Calculated properties

ordered W$_{0.5}$Mo$_{0.5}$Se$_{1.5}$Te$_{0.25}$S$_{0.25}$ (space group P3m1) was studied in rVV10 (remark: doubtful: it includes the strain energy of another functional's geometry), where its energy of mixing from WMoSe3Te and WMoSe3S in the P3m1 structure equals 6.310 meV/atom.

Within RPBE, RhSi(001) surface (space group P2$_{1}$/c) (10.2 Å film) is found to have a work function of 4.5 eV.

epsilon-Au$_{3}$In was studied in PBEsol, where its calculated band gap equals 0.0 eV.

ordered ZnSe$_{0.5}$Te$_{0.5}$ (space group P3m1) was studied in PBE, where its formation energy equals -0.6 eV per atom.

ordered Cd$_{0.5}$Zn$_{0.5}$O(11-20) surface (space group R3m) (6.9 Å film) was studied in PBE, where its electron affinity equals 4.8 eV.

Within PBE, a (001)-oriented film of Fe (about 9 Å thick) is found to have a density of states within about 0.2 eV of the Fermi level of 0.969 states/eV per atom, a spin polarisation near the Fermi level of -38.36 % and a largest spin moment on one atom of 2.687 μB.

The neutral V$_\text{Al}$ defect in ordered In$_{0.5}$Al$_{0.5}$P (space group Pmc2$_{1}$) (32-atom cell) was studied in PBEsol, where its mean outward shift of the defect site's first shell of neighbours equals -0.245 Å and its largest shift of a host atom equals 0.337 Å.

Experimentally, GaP0.8As0.2 (alloy, F-43m) has a band gap of 2.2 eV (300 K). Within r2SCAN, ordered GaP$_{0.8}$As$_{0.2}$ (space group Cm) is found to have a calculated widest gap near the Fermi level of 1.902 eV and a calculated gap between filled and empty levels of 1.902 eV.

Within PBE, the neutral H$_\text{i}$ defect in ordered W$_{0.5}$Mo$_{0.5}$N (space group P6$_{3}$/mmc) (32-atom cell) is found to have a largest shift of a host atom of 0.094 Å.

Within PBE, a nanosheet of TaTe$_{4}$V (space group P2/m) (2 layers) is found to have a work function of 4.4 eV.

Experimentally, InSe (gamma, layered, R3m) has an optical gap of 1.9 eV (few layers, 2 layers, photoluminescence). Within LDA, a sheet of monoclinic InSe (space group C2/m) (2 layers) is found to have a calculated band gap of 1.4 eV.

Ba$_{3}$GeO$_{5}$ (space group I4/mcm) was studied in PBEsol, where its volume equals 17 Å³ per atom.

Within BLYP+D3, GeO$_{6}$Si$_{2}$ (space group C2) is found to have an electron effective mass of 0.56 electron masses.

Within PBE, ordered Sn$_{0.5}$Si$_{1.5}$GeC (space group Pm) is found to have a density of states within about 0.4 eV of the Fermi level of 0.071 states/eV per atom.

In (space group Im-3m) was studied in AM05, where its density of states within about 0.2 eV of the Fermi level equals 0.471 states/eV per atom and its mean Fermi velocity equals 14.69 10⁵ m/s.

The Al$_\text{Sn}$ defect in MgO$_{3}$Sn (space group R3m) (under +2% of biaxial strain in the (0001) plane (on the ordered crystal's own axes), 1 in 7) was studied in rev-vdW-DF2, where its net spin moment of the cell equals 1 μB and its largest spin moment on one atom equals 0.157 μB.